Calculated properties

With SevenNet-0 (machine-learned potential), we obtain for CdCuBe4 (space group #216) a VRH shear modulus G of 36.88 GPa, a Young's modulus (Voigt–Reuss–Hill average) of 101.5 GPa, an elastic stiffness coefficient c11 of 187.1 GPa, an elastic stiffness coefficient c12 of 110.1 GPa, an elastic stiffness coefficient c44 of 35.83 GPa and a Poisson's ratio (Voigt–Reuss–Hill average) of 0.376.
Calculations on silicon with GFN1-xTB (tight binding) yield a VRH shear modulus G of 47.11 GPa, a Young's modulus (Voigt–Reuss–Hill average) of 119.1 GPa, an elastic stiffness coefficient c11 of 129.4 GPa, an elastic stiffness coefficient c12 of 61.31 GPa and an elastic stiffness coefficient c44 of 58.54 GPa. Experiment gives Si (Fd-3m) a shear modulus of 68.1 GPa (Voigt average of single-crystal constants), a Young's modulus of 162 GPa, a C11 of 165.7 GPa (cubic, single crystal), a C12 of 63.9 GPa (diamond cubic, single crystal, 300 K, picosecond acoustics phonon imaging) and a C44 of 79.5 GPa (single crystal).
With SevenNet-l3i5 (machine-learned potential), we obtain for H2Cd2O2BrCl (space group #156) ((1,1) superlattice) a VRH shear modulus G of 7.32 GPa, a Young's modulus (Voigt–Reuss–Hill average) of 20.42 GPa and a highest Gamma-point phonon wavenumber of the calculated cell of 3646 1/cm.
With PET-OMAD-S (machine-learned potential), we obtain for Ag2Cu4SnAu (space group P3m1) (1 + 1 superlattice) a VRH shear modulus G of 27.74 GPa, a Young's modulus (Voigt–Reuss–Hill average) of 77.00 GPa, an elastic stiffness coefficient c11 of 147.4 GPa, an elastic stiffness coefficient c12 of 108.4 GPa, an elastic stiffness coefficient c13 of 87.69 GPa and an elastic stiffness coefficient c33 of 169.1 GPa.
With Stillinger-Weber (force field), we obtain for ZnCd3S2TeSe (space group #6) ((1,1) superlattice) a VRH shear modulus G of 31.78 GPa, a Young's modulus (Voigt–Reuss–Hill average) of 81.16 GPa, a highest Gamma-point phonon wavenumber of the calculated cell of 403.6 1/cm, a Poisson's ratio (Voigt–Reuss–Hill average) of 0.277, a longitudinal sound speed in the polycrystalline material of 4.399 km/s and a polycrystalline shear wave velocity of 2.443 km/s.
Calculations on SnMg2SiO6 (space group #146) with MACE-MPA-0 (machine-learned potential) yield a VRH shear modulus G of 109.1 GPa, a Young's modulus (Voigt–Reuss–Hill average) of 275.0 GPa, an elastic stiffness coefficient c11 of 352.6 GPa, an elastic stiffness coefficient c12 of 123.0 GPa, an elastic stiffness coefficient c13 of 116.0 GPa and an elastic stiffness coefficient c33 of 308.9 GPa.
With PET-OMat-S (machine-learned potential), we obtain for Nb2Mo3W3 (space group R-3m) (1 + 1 superlattice) a VRH shear modulus G of 100.0 GPa, a Young's modulus (Voigt–Reuss–Hill average) of 264.6 GPa, an elastic stiffness coefficient c11 of 376.6 GPa, an elastic stiffness coefficient c12 of 178.4 GPa, an elastic stiffness coefficient c13 of 192.7 GPa and an elastic stiffness coefficient c33 of 360.1 GPa.
With PET-OMat-S (machine-learned potential), we obtain for MnFeCoNi (space group Pmmn) (1 + 1 superlattice) a VRH shear modulus G of 52.61 GPa, a Young's modulus (Voigt–Reuss–Hill average) of 141.6 GPa, a Poisson's ratio (Voigt–Reuss–Hill average) of 0.346, a longitudinal sound speed in the polycrystalline material of 5.198 km/s, a polycrystalline shear wave velocity of 2.523 km/s and a ΘD (elastic) of 374.2 K. In experiments on MnFeCoNi (Fm-3m), the shear modulus is 77 GPa (polycrystal) and the Poisson's ratio is 0.22 (polycrystal).
With PET-OMat-S (machine-learned potential), we obtain for ZnMgCd2Te4 (space group #82) ((1,1) superlattice) a VRH shear modulus G of 14.80 GPa, a Young's modulus (Voigt–Reuss–Hill average) of 39.02 GPa and a highest Gamma-point phonon wavenumber of the calculated cell of 243.1 1/cm.
Calculations on WMoSe2S2 (space group P-6m2) (2 + 2 superlattice) with rev-vdW-DF2 yield a VRH shear modulus G of 36.97 GPa, a Young's modulus (Voigt–Reuss–Hill average) of 90.00 GPa, an elastic stiffness coefficient c11 of 206.3 GPa, an elastic stiffness coefficient c12 of 47.23 GPa, an elastic stiffness coefficient c13 of 10.87 GPa and an elastic stiffness coefficient c33 of 48.90 GPa.
Calculations on HfSSe (space group P3m1) with rev-vdW-DF2 yield a VRH shear modulus G of 27.74 GPa, a Young's modulus (Voigt–Reuss–Hill average) of 67.83 GPa, an elastic stiffness coefficient c11 of 140.1 GPa, an elastic stiffness coefficient c12 of 27.58 GPa, an elastic stiffness coefficient c13 of 11.33 GPa and an elastic stiffness coefficient c33 of 44.73 GPa.
Calculations on KNaLi2Te2 (space group Pmma) (1 + 1 superlattice) with MACE-MPA-0+D3(BJ) (machine-learned potential) yield a VRH shear modulus G of 11.51 GPa and a Young's modulus (Voigt–Reuss–Hill average) of 30.21 GPa.